Simulation summary

Calculations on Ba6MoWO12 (R-3) (+2% biaxial strain in the (10-10) plane) with HSE06 yield a calculated energy band gap of 4.0 eV.

With r²SCAN, we obtain for In$_3$S$_4$ (Fd$\bar{3}$m) (under uniaxial strain of +0.5% in the [001] direction) a density ρ of 4.647 g/cm3, an average distance from each atom to its closest neighbor of 2.588 Å, a shortest center-to-vertex distance in the In coordination polyhedron of 2.555 Å, a d$_{max}$ from In to its first coordination shell of 2.679 Å and an avg. transverse strain ε$_T$ of -0.210 %.

Calculations on Fr3RbAg4 (Pmmm) with PBEsol yield a bulk modulus of 10 GPa.

Calculations on Ti$_2$RuNi$_2$Pt$_5$ (P4/mmm) (constrained to the Ti$_2$RuNi$_2$Al$_5$ lattice) with HSE06 yield a mean density of states in a window of roughly ±0.2 eV centred on E$_F$ of 0.856 states/eV per atom.

Calculations on MgHfO3 (R-3) with r²SCAN yield a calculated energy band gap of 5.7 eV.

Calculations on C$_{14}$H$_8$S$_2$ (P2$_1$/c) (constrained to the C$_{14}$H$_8$Se$_2$ lattice) with DD-r²SCANH yield a calculated minimum direct energy gap of 4.701 eV. Measurements on unstrained C14H8S2 (P21/c) find an optical gap of 3.25 eV (powder, absorption edge in diffuse reflectance).

Calculations on TlNO2 (P3121) (-1.2% biaxial strain in the (0001) plane) with HSE06 yield a strain along the (0001) plane normal of 1.193 %.

With HSE06, we obtain for CaNiSi$_2$ (P6$_3$/mmc) a volume of 17 Å3/atom.